Computed values

Q: What does DFT (r2SCAN) give for Mg2Zr (space group I4/mmm)?
A: The V/N is 22 Å3/atom.

Q: What does DFT (r2SCAN) give for scheelite-type NaReO4?
A: The V/N is 14 Å3/atom.

Task: estimate the DFT (r2SCAN) result for quaternary Heusler MnCoNiSn (space group F-43m).
Answer: V/N 14 Å3/atom

Task: estimate the r2SCAN+U result for Fe2V4O13 (space group P4/m).
Answer: V/N 22 Å3/atom
In the lab, Fe2V4O13 (P21/c) shows a volume of 14.63 Å³/atom (153 K, diffraction).

Task: estimate the DFT (r2SCAN) result for half-Heusler ZrCoSb.
Answer: V/N 19 Å3/atom

Task: estimate the DFT (r2SCAN) result for antiperovskite Fe4N.
Answer: V/N 11 Å3/atom
As measured, Fe4N (P-43m) has a volume of 10.89 Å³/atom (diffraction).

Q: What does r2SCAN+rVV10 give for BaAgTlC3S2 (space group P-3m1)?
A: The V/N is 21 Å3/atom.

Task: estimate the r2SCAN+rVV10 result for LaInS2 (space group R-3m).
Answer: V/N 29 Å3/atom

Task: estimate the DFT (r2SCAN) result for VIrB (space group Pnma).
Answer: V/N 11 Å3/atom

Task: estimate the DFT (PBEsol) result for NaFeH3 (space group Pm-3m).
Answer: V/N 8 Å3/atom

Q: What does r2SCAN+U give for Fe2B3O7(OH) (space group Fmm2)?
A: The V/N is 8 Å3/atom.

Q: What does DFT (PBE) give for NdTeBr (space group P4/nmm)?
A: The V/N is 30 Å3/atom.